Computed values

Formula & Space group & Case & Method & Remark & Result & observed \\
\hline
Al$_2$AsB$_2$PSb$_2$ & R3m, no. 160 & - & MACE-MPA-0 (machine-learned potential) & - & elastic constant C44 33.16 GPa; highest zone-centre vibration of the computed cell 444.0 cm⁻¹ & - \\
F$_6$PtZn & R-3, no. 148 & $\mathrm{Sb_{Zn}}$, 1-in-4 replacement & PBEsol & - & calculated gap between filled and empty levels 0.000 eV & - \\
GaSe & P-6m2 & sheet, 4 layers & r2SCAN & - & calculated smallest direct gap 1.533 eV & bulk GaSe (P-6m2): smallest direct gap = 2.13 eV (10 K, quoted from Cingolani 1988) \\
TaCoSb & F-43m & neutral Ta vacancy, 24-atom cell, from the pure elements & PET-OMat-S (machine-learned potential) & - & formation energy -3.37 eV & - \\
rock-salt CTa(001) surface & Fm-3m, no. 225 & 4.4 Å thick film & revPBE & - & work function 3.17 eV & work function = 4.3 eV ((001) face, experiment quoted from Aizawa) \\
ordered Hf$_{0.5}$Ti$_{0.5}$SeTe & P3m1, no. 156 & - & optB86b-vdW & - & density of states within about 0.4 eV of the Fermi level 0.346 states/eV per atom & - \\
pyrite-type PdSe$_2$(100) surface & - & 12.4 Å thick film & PBE & - & density of states within about 0.2 eV of the Fermi level 0.458 states/eV per atom & - \\
MoSeTe & P6$_3$mc, no. 186 & sheet, 4-layer-thick film & PBE+D3(BJ) & - & cleavage energy 0.70 J/m² & - \\
ordered Ga$_{0.5}$Al$_{1.5}$BN$_3$ & P31m, no. 157 & - & HSE06@PBE & - & calculated widest gap near the Fermi level 5.276 eV; calculated gap between filled and empty levels 5.276 eV & - \\
CdMgScSr & - & (110) film, about 8 Å thick, with barium in place of the outermost strontium & LDA & - & density of states within about 0.2 eV of the Fermi level 1.047 states/eV per atom & - \\
Si$_4$TiV & P2$_1$/m, no. 11 & - & PBEsol & - & density of states within about 0.4 eV of the Fermi level 0.495 states/eV per atom & - \\
MgBi2O6 & P42/mnm & (100) surface, 9.7 Å film & LAK & - & electron affinity 7.24 eV & - \\
InLiS$_2$ & R3m, no. 160 & - & PBEsol & - & lowest optical phonon at the zone centre (negative if imaginary) 90.68 cm⁻¹ & - \\
ordered Hf$_{0.5}$Ti$_{0.5}$Si(010) surface & P2$_1$/m, no. 11 & 7.4 Å thick film & PBE & doubtful: it includes the strain energy of another functional's geometry & surface energy 1.93 J/m² & - \\
SnSSe & P21/m & sheet, 2 layers & HSE06@PBE & - & ionization potential 6.51 eV & - \\
HfSiTe(100) surface & P4/nmm, no. 129 & 7.3 Å thick film & WC & - & work function 4.35 eV & - \\
ordered InSb$_{0.75}$As$_{0.25}$ & P-43m, no. 215 & - & MACE-MPA-0 (machine-learned potential) & - & volume 34.5 Å³ per atom & - \\
GeTe & - & sheet & PBE & - & lattice constant a 4.246 Å; lattice constant b 4.373 Å; mean distance to the nearest neighbour 2.732 Å; height between the outermost atoms 3.031 Å; mean distance from Te to its 3 nearest neighbours 2.831 Å & - \\
AlGaInP$_3$ & P3m1, no. 156 & $\mathrm{Cd_{In}}$, 1-in-4 replacement & r2SCAN+D3(BJ) & doubtful: it includes the strain energy of another functional's geometry & substitution energy 1.15 eV & - \\
GeO$_4$Ti(010) surface & Cmmm, no. 65 & 9.6 Å thick film & LDA & - & ionization potential 7.74 eV & - \\
cubic SrF2 & Fm-3m & - & PBEsol & - & formation energy -3.94 eV per atom & formation enthalpy = -289 kcal/mol (298 K) \\
In2Si2O7 & C2/m & (110) surface, 15.7 Å film & PBE+D3 & - & electron affinity 5.08 eV & - \\
Na2BiNbO6 & R3 & neutral O vacancy (site 1 of 2), 30-atom cell & PBE & - & calculated widest gap near the Fermi level 1.236 eV; calculated gap between filled and empty levels 0.866 eV & - \\
C$_2$MoTa(11-20) surface & P-6m2, no. 187 & 5.9 Å thick film & r2SCAN & - & density of states within about 0.2 eV of the Fermi level 0.669 states/eV per atom & - \\
Hg$_3$Li & P6$_3$/mmc, no. 194 & $\mathrm{Cu_{Li}}$, biaxial ε$_∥$ = +1.2% on (0001), doping level 1/6 & optB88-vdW & - & density of states within about 0.4 eV of the Fermi level 0.259 states/eV per atom & - \\
Al$_3$As$_6$Ga$_2$In & P1, no. 1 & $\mathrm{Ge_{Ga}}$ (site 1 of 2), 1-in-4 replacement & PBEsol & - & lattice constant a 4.079 Å; lattice constant b 7.063 Å; lattice constant c 10.76 Å; mean distance from the doped site to its 4 nearest neighbours 2.532 Å; change in volume per atom 1.085 % & - \\
Sb2SeTe2 & R3m & sheet, 2 layers & HSE06 & - & calculated band gap 0.56 eV & bulk Sb2SeTe2 (alloy, R-3m): band gap = 0.24 eV (300 K, infrared transmission) \\
PtRu(11-20) surface & P-6m2, no. 187 & 6.9 Å thick film & PBEsol & - & density of states within about 0.2 eV of the Fermi level 1.513 states/eV per atom & - \\
ordered In$_{0.5}$Ga$_{0.5}$N(11-20) surface & P3m1, no. 156 & 5.0 Å thick film & MACE-MPA-0 (machine-learned potential) & - & surface energy 1.29 J/m² & - \\
normal spinel Mg$_2$O$_4$Sn & - & $\mathrm{H_{i}}^{0}$, 28-atom supercell, referenced to the pure elements & PBE & doubtful: it includes the strain energy of another functional's geometry & formation energy 1.63 eV & - \\
NaLiH2 & P4/mmm & - & PET-MAD-S 1.6+D3(BJ) (machine-learned potential) & doubtful: the cell and its end members may not have kept one structure & energy of mixing from NaH and LiH in the Fm-3m structure 67.22 meV/atom & - \\
InTe & P63/mmc & Cd substituting for In, under -1.2% of biaxial strain in the (0001) plane, 1 in 16 & LDA & doubtful: it includes the strain energy of another functional's geometry & substitution energy 0.42 eV & - \\